ordered In0.4Al0.6As0.6P0.4 (space group R3m), at 4.5 GPa by GGA-PBEsol (remark: without LO-TO splitting) -> highest zone-center phonon frequency 470 cm-1
MgTe (space group Pmmn) by GGA-PBEsol -> volume 35.8 Å³/atom; vs experimental value: MgTe (P63mc): volume = 32.42 Å³/atom (diffraction)
Hf2ZrTiN4 (space group P4mm) by HSE -> formation energy -1.77 eV/atom
In4Ni4BiSb3 (space group P-43m) by SOGGA -> volume 19.9 Å³/atom
In2Ga3As4Sb (space group R3m) by GGA-PBEsol -> volume 26.1 Å³/atom
Pt2Fe7 (space group P-31m) by HSE -> computed band gap 0.00 eV
Ge3Si (space group R-3m) by r²SCAN (remark: without LO-TO splitting) -> highest zone-center phonon frequency 470 cm-1
SrPtTeO6 (space group P312), -4.5% biaxial strain in the (0001) plane by r2SCAN+D3(BJ) -> energy relative to the unstrained cell 51.69 meV/atom, mean in-plane stress, positive in tension -13.28 GPa
AuAgCl6 (space group P312) by DFT-LDA -> volume 21.5 Å³/atom
HfTaNi4Si4 (space group Cmmm), at 10 GPa by r2SCAN+rVV10 -> density of states within about 0.2 eV of the Fermi level 0.508 states/eV per atom
Sc4AsSb2Bi (space group P2/m) by GGA-PBEsol -> elastic Debye temperature 289.8 K
ScWN3 (space group Pm), on the lattice of YWN3 by HSE -> computed smallest direct gap 1.399 eV
TaNbRuCu (space group P2/m) by r2SCAN+rVV10 -> volume 15.2 Å³/atom
ScLa2Y (space group I-4m2) by r2SCAN+SOC -> volume 32.9 Å³/atom
InSbCl6 (space group P312) by BEEF-vdW -> bulk modulus 13 GPa
Mg2SeBr2 (space group P-3m1) by rev-vdW-DF2 -> lowest optical phonon at the zone centre (negative if imaginary) 63.98 cm⁻¹, mean lattice thermal conductivity at 300 K 3.542 W/(m K), lattice thermal conductivity across the c axis at 300 K 4.865 W/(m K), lattice thermal conductivity along the c axis at 300 K 0.894 W/(m K), mean lattice thermal conductivity at 300 K with a single isotope of each element 3.579 W/(m K)
ordered CdSiP1.5Sb0.5 (space group C2) by HSE -> computed band gap 1.49 eV
Sr2IrPdN2 (space group Pmmm) by r²SCAN -> volume 18.6 Å³/atom
Pd2Ni4AgAuSn4 (space group Immm) by r²SCAN -> density 9.546 g/cm³, mean distance to the nearest neighbour 2.622 Å, lattice constant a 5.486 Å, lattice constant b 8.445 Å, lattice constant c 9.216 Å, mean distance from Ag to its 6 nearest neighbours 2.722 Å
CdMnTe2 (space group Pmm2) by r²SCAN (remark: not the ground state) -> net magnetic moment 1.25 μB/atom
GeN2 (space group Pa-3), on the lattice of SiN2 by GGA-PBEsol -> computed band gap 4.00 eV
Rh3PtGa2 (space group P-3m1) by GGA-PBEsol -> bulk modulus 231 GPa
LiThNTe (space group R-3m) by HSEsol+SOC -> computed band gap 1.45 eV
CsNaPH (space group P3m1), at 1 GPa by PBEsol+D4 -> volume 24.2 Å³/atom